According to HSE, Sc₃Pt₂Au in P4/mmm, No. 123 (remark: doubtful: the average over energy may be far from the value at the Fermi level itself, and can even change the other way) has a N(E) within ~0.4 eV of E_F of 0.444 states/eV per atom.
At the HSE level, SnGeSi₄ in P3m1, No. 156 shows a N(E) within ~0.4 eV of E_F of 0.035 states/eV per atom.
According to TASK, an ordered Ga₀.₄Al₀.₆As₀.₄Sb₀.₆(11-20) slab in R3m, No. 160 (4.2 Å thick layer) has an IP of 5.45 eV.
According to LDA, the (11-20) surface of Sc2SiS in R-3m (9.2 Å film) (remark: doubtful: it includes the strain energy of another functional's geometry) has a surface energy per unit area of 1.63 J m-2.
At the HSE level, Ga2BiSbS4 in P2/m shows a computed band gap of 0.00 eV.
At the GGA-PBEsol level, a Mg₃Au₂In(110) slab in Pmc2₁, No. 26 (7.9 Å thick layer) (remark: doubtful) shows a N(E) within ~0.2 eV of E_F of 0.362 states/eV per atom.
At the r²SCAN level, Al3B2As5 in I-4m2 shows a lattice parameter a of 3.727 angstrom and a length of lattice vector c of 27.32 angstrom.
At the MS-B86bl level, Zr₅AlSn₂ in C2/c, No. 15 shows a N(E) within ~0.4 eV of E_F of 0.942 states/eV per atom.
At the PET-OMat-S (machine-learned potential) level, Y₂CoNiSn in Pm, No. 6 shows a mixing enthalpy with respect to Cmmm Y₂Ni₂Sn and Cmmm Y₂Co₂Sn of 25.61 meV per atom.
According to MACE-MPA-0 (machine-learned potential), the (110) surface of FeN4 in P-1 (5.3 Å film) has a surface energy per unit area of 1.43 J m-2.
According to r²SCAN+D3(BJ)+SOC, a SrMg₂Zn₂In₂(11-20) slab in R-3m, No. 166 (6.9 Å thick layer) has a work function of 3.79 eV.
At the r²SCAN level, aluminum on the germanium site (site 7 of 7) in ordered Sn₀.₁₂₅Ge₀.₈₇₅ in Imm2, No. 44 (sublattice concentration 1/28) shows a N(E) within ~0.4 eV of E_F of 0.114 states/eV per atom.
At the SG4 level, silicon on the palladium site in kotulskite (palladium monotelluride) in P6₃/mmc, No. 194 (sublattice concentration 1/16) shows a N(E) within ~0.4 eV of E_F of 0.540 states/eV per atom.
According to MACE-MPA-0 (machine-learned potential), a neutral Ge vacancy (site 2 of 3) in SnGe3SeTe3 in Pm (32-atom cell, from the pure elements) has a formation energy E_f of -0.01 eV.
According to rMS-RPBEl, a freestanding sheet of Mn₂GeBr₆ in C2/m, No. 12 (2L) has an IP of 6.14 eV.
According to r²SCAN, a neutral missing silicon atom (site 3 of 7) in Sn₃Ge₂Si₇ in Cm, No. 8 (36-atom supercell) has an avg. 1NN radial relaxation around the defect (+ outward, − inward) of -0.447 angstrom and a largest displacement magnitude among host-lattice atoms of 1.882 angstrom.
According to HSE12s, a RhZn₂Ga(0001) slab in P6₃/mmc, No. 194 (15.8 Å thick layer) has a work function of 4.08 eV.
At the AM05 level, LiAlS₂ (lithium aluminum disulfide) in I-42d, No. 122 shows a formation energy from the elements of -1.20 eV per atom.
According to SG4, an Ag₃InGa₃(0001) slab in P6₃/mmc, No. 194 (4.7 Å thick layer) has a work function of 4.25 eV.
According to HSE, a CaHOF(010) slab in Pmn2₁, No. 31 (11.1 Å thick layer) has a conduction band minimum below the vacuum level of 1.27 eV.
According to MS-B86bl, Mg substituting for Ag in a sheet of Ag2TcBr6 (1 in 8) has a work function of 5.66 eV.
According to SOGGA, a Cu₂SnP₂(10-11) slab in P-3m1, No. 164 (8.8 Å thick layer) has a work function of 4.43 eV.
According to LDA, CdSn₂S₃ in Imm2, No. 44 has a N(E) within ~0.2 eV of E_F of 0.047 states/eV per atom.
At the optB88-vdW level, D03 triiron silicide shows a N(E) within ~0.4 eV of E_F of 0.934 states/eV per atom, a spin polarization ratio near the Fermi energy of 9.99 % and a highest spin magnetic moment among all atomic sites of 2.485 μB. In experiments on Fe3Si (Fm-3m), the ordered moment is 1.2 μB (for Fe).
At the HSE06+D3(BJ) level, a freestanding sheet of MoReS₃Te in Pm, No. 6 (number of layers: 1) (remark: doubtful) shows a work function of 3.90 eV.
At the HSE level, a neutral Te interstitial in SrCuTeO6 in P312 (27-atom cell, from the pure elements) (remark: doubtful: it includes the strain energy of another functional's geometry) shows a formation energy E_f of -7.83 eV.
According to GGA-PBEsol, a (11-20) surface slab of Co₃Cu (slab thickness ca. 7 Å, Miller indices {110} in the underlying cubic lattice, Pt substitution at the outermost Cu positions) has a work function of 4.73 eV.
At the r²SCAN+D3(BJ)-ATM level, a Ta₅Pt(010) slab in Cmmm, No. 65 (20.2 Å thick layer) shows a surface energy per unit area of 3.33 J m-2.
At the HSE06+D3(BJ) level, Br substituting for S (site 8 of 8) in HfZr2TiS8 in P1 (1 in 16) shows a computed energy gap between occupied and unoccupied states of 0.000 eV.
At the LDA level, lead on the indium site in Y₄InSnC₂ in P-6m2, No. 187 (sublattice concentration 1/4) (remark: doubtful: it includes the strain energy of another functional's geometry) shows a substitution energy of -0.62 eV.
At the vdW-DF3-opt2 level, CaNiRuGe2 in I-4m2 shows a computed band gap of 0.00 eV.
At the HSE level, europium on the lanthanum site in delafossite LaCuO₂ in R-3m, No. 166 (dopant: Eu, 6.25%) (remark: doubtful) shows a computed widest band gap in the vicinity of the Fermi level of 2.501 eV.